First-principles data

According to DFT (PBEsol), ScHfRuNi [F-43m] (remark: without LO-TO splitting) has an ω_max(Γ) of 247 cm^-1.

According to HSE06 hybrid DFT, CsNaPdO2 [C2/m] (remark: without LO-TO splitting) has an ω_max(Γ) of 579 cm^-1.

At the r2SCAN meta-GGA level, TiNbGe2As2 [P4mm] (remark: without LO-TO splitting) shows an ω_max(Γ) of 292 cm^-1.

According to PET-MAD-S 1.6 (machine-learned potential), HfTi2Pt4Sb4 [I-42m] (remark: without LO-TO splitting) has an ω_max(Γ) of 227 cm^-1.

At the r2SCAN meta-GGA level, bct silicon [I4/mmm] (pressure: 4 GPa) (remark: without LO-TO splitting) shows an ω_max(Γ) of 569 cm^-1. When Si (diamond cubic, Fd-3m) at ambient pressure is measured, the highest zone-centre phonon is 520.4 cm⁻¹ (Raman spectroscopy).

According to DFT (PBEsol), Ba2SH2 [P-3m1] (pressure: 1.5 GPa) (remark: without LO-TO splitting) has an ω_max(Γ) of 771 cm^-1.

According to DFT (PBEsol), Ti6Ga2N [P-3m1] (remark: without LO-TO splitting) has an ω_max(Γ) of 597 cm^-1.

At the r2SCAN meta-GGA level, Sr2P2O2S3 [C2/m] (remark: without LO-TO splitting) shows an ω_max(Γ) of 932 cm^-1.

According to DFT (PBEsol), CrSi2 (chromium disilicide) [P6422] (remark: without LO-TO splitting) has an ω_max(Γ) of 483 cm^-1. Experimentally, CrSi2 (P6422) has a highest zone-centre phonon of 456 cm⁻¹ (the highest Raman-active mode, at 295 K, by Raman spectroscopy, on a single crystal).

At the HSE06 hybrid DFT level, TiTa2C3 [Immm] (in the HfTa2C3 lattice) (remark: without LO-TO splitting) shows an ω_max(Γ) of 633 cm^-1.

According to PET-MAD-S 1.6 (machine-learned potential), BaMgC4 [Cmmm] (remark: without LO-TO splitting) has an ω_max(Γ) of 1925 cm^-1.

According to SOGGA, WC-type niobium nitride [P-6m2] (shear strain of +3.6% between the [11-20] and [0001] directions) (remark: without LO-TO splitting) has an ω_max(Γ) of 589 cm^-1.

At the SevenNet-0 (machine-learned potential) level, Na2HgSiS3Se [Cm] (remark: without LO-TO splitting) shows an ω_max(Γ) of 510 cm^-1.

According to DFT (PBEsol), HfZrBi [I4/mmm] (remark: without LO-TO splitting) has an ω_max(Γ) of 243 cm^-1.

At the DFT-LDA level, Mg3CdSe4 [P-4m2] (remark: without LO-TO splitting) shows an ω_max(Γ) of 332 cm^-1.

According to DFT-LDA, TiGeO4 [Cmmm] (remark: without LO-TO splitting) has an ω_max(Γ) of 822 cm^-1.

At the r2SCAN meta-GGA level, ScAgSeTe [R-3m] (pressure: 0.5 GPa) (remark: without LO-TO splitting) shows an ω_max(Γ) of 222 cm^-1.

At the HSE06 hybrid DFT level, 4H hexagonal silver (-1.2% uniaxial strain parallel to [11-20]) (remark: without LO-TO splitting) shows an ω_max(Γ) of 151 cm^-1.

According to r2SCAN meta-GGA, PtTe2 (platinum ditelluride) [P-3m1] ((0001) in-plane biaxial strain of -2.4%) (remark: without LO-TO splitting) has an ω_max(Γ) of 178 cm^-1.

According to DFT (PBEsol), L1₂-ordered Pt3Ag (remark: without LO-TO splitting) has an ω_max(Γ) of 205 cm^-1.

According to DFT (PBEsol), Rb2AuBr [Fm-3m] (in the Cs2AuBr lattice) (remark: without LO-TO splitting) has an ω_max(Γ) of 61 cm^-1.

According to SevenNet-0 (machine-learned potential), C15 NbCo2 (+3% uniaxial strain parallel to [111]) (remark: without LO-TO splitting) has an ω_max(Γ) of 294 cm^-1.

At the r2SCAN meta-GGA level, Cs2RbWF6 [Fm-3m] (remark: without LO-TO splitting) shows an ω_max(Γ) of 537 cm^-1.

At the SevenNet-0 (machine-learned potential) level, TaRe3 [P4/nmm] (remark: without LO-TO splitting) shows an ω_max(Γ) of 157 cm^-1.

At the DFT (PBEsol) level, WAl2Cu [P4/mmm] (remark: without LO-TO splitting) shows an ω_max(Γ) of 299 cm^-1.

According to vdW-DF-C09, Cu3Au-type Pt3Sn (remark: without LO-TO splitting) has an ω_max(Γ) of 180 cm^-1.

According to r2SCAN+D3(BJ)-ATM, FrCs3Br4 [Cmmm] (remark: without LO-TO splitting) has an ω_max(Γ) of 86 cm^-1.

According to r2SCAN meta-GGA, Zn2Cd4SeTe5 [P3m1] (+3% biaxial strain in the (0001) plane, other dimensions held) (remark: without LO-TO splitting) has an ω_max(Γ) of 207 cm^-1.

At the DFT (PBEsol) level, CaAgN [P42/mmc] (remark: without LO-TO splitting) shows an ω_max(Γ) of 754 cm^-1.

At the HSE06+D3 level, Ga2Br4ICl [Cm] (remark: without LO-TO splitting) shows an ω_max(Γ) of 262 cm^-1.

At the WC level, CsCl-type AuMg ((001) in-plane biaxial strain of +2.25%, no out-of-plane cell relaxation) (remark: without LO-TO splitting) shows an ω_max(Γ) of 196 cm^-1.

At the HSE06 hybrid DFT level, HfZrInAl [P4mm] (remark: without LO-TO splitting) shows an ω_max(Γ) of 299 cm^-1.